Computed values

| Crystal | Space group | Case | Method | Result | experiment |
|---|---|---|---|---|---|
| Ca2MgPbGe2 | No. 115 | - | PBE | lattice constant a 5.047 Å; lattice constant c 6.816 Å; density 4.370 g/cm³; mean distance to the nearest neighbour 3.035 Å; shortest distance from Ca to its first shell of neighbours 3.075 Å; longest distance from Ca to its first shell of neighbours 3.569 Å | - |
| SrAg4PbO4 | No. 5 | - | PBE | lattice constant a 8.927 Å; lattice constant b 8.989 Å; lattice constant c 6.412 Å; density 6.870 g/cm³; mean distance to the nearest neighbour 2.139 Å; β of the conventional cell 132.1 ° | - |
| MnCu4In | P63mc | - | PBE | lattice constant a 4.969 Å; lattice constant c 7.980 Å | - |
| double perovskite Ba2NiMoO6 | Fm-3m | at 4.5 GPa | PBE | lattice constant a 8.018 Å; density 6.768 g/cm³; mean distance to the nearest neighbour 2.128 Å; mean distance from the Ni site to its 6 nearest neighbours 2.076 Å | Ba2NiMoO6 (Fm-3m) at ambient pressure: a = 8.049 Å (diffraction) |
| ordered BaZr0.5Hf0.5O3 | No. 123 | at a pressure of 10 GPa | PBE | lattice constant a 4.139 Å; lattice constant c 8.279 Å; density 7.498 g/cm³; mean distance to the nearest neighbour 2.236 Å; mean distance from the Hf site to its 6 nearest neighbours 2.065 Å | - |
| ordered W0.75Mo0.25C | No. 44 | -1.5% uniaxial strain parallel to [100] | PBEsol | lattice constant a 2.855 Å; lattice constant b 11.31 Å; lattice constant c 5.039 Å; density 14.20 g/cm³; mean distance to the nearest neighbour 2.179 Å; shortest distance from C to its first shell of neighbours 2.178 Å | - |
| NaLi2F3 | No. 139 | +2% uniaxial strain parallel to [001] | PBE | lattice constant a 3.081 Å; lattice constant c 13.01 Å; density 2.524 g/cm³; mean distance to the nearest neighbour 2.023 Å; shortest distance from Na to its first shell of neighbours 2.178 Å; longest distance from Na to its first shell of neighbours 2.289 Å | - |
| FeSb2 | No. 140 | +1% uniaxial strain parallel to [001] | PBEsol | lattice constant a 6.270 Å; lattice constant c 5.722 Å; density 8.839 g/cm³; mean distance to the nearest neighbour 2.742 Å; shortest distance from Sb to its first shell of neighbours 2.742 Å; longest distance from Sb to its first shell of neighbours 3.536 Å | unstrained FeSb2 (loellingite, Pnnm): density 8.154 g/cm³ (298 K) |